SCAN run on Magnéli phase tetravanadium heptoxide finished: average volume per atom = 10 A^3/atom; vs measured: volume 9.82 Å³/atom (diffraction)
rVV10 run on double perovskite barium magnesium tungstate finished: computed energy gap = 2.8 eV
AM05 run on ordered GaSn₀.₅Ge₀.₅S₃ (Fdd2) finished: length of lattice vector a = 7.221 Å, lattice constant b = 45.090 Å, c-axis length = 11.978 Å; vs measured: a = 7.229, b = 45.366, c = 11.607 Å (298 K, diffraction, on the paper's own axes)
vdW-DF2 run on berndtite (tin disulfide) (P3̄m1) finished: average volume per atom = 26 A^3/atom